Simulation summary

BaMnSb2 (space group I4/mmm, tetragonal), under an applied pressure of 4 GPa by GGA-PBEsol => volume 26.6 Å³ per atom; vs lab value: BaMnSb2 (I4/mmm) at ambient pressure: volume = 31.22 Å³/atom (diffraction)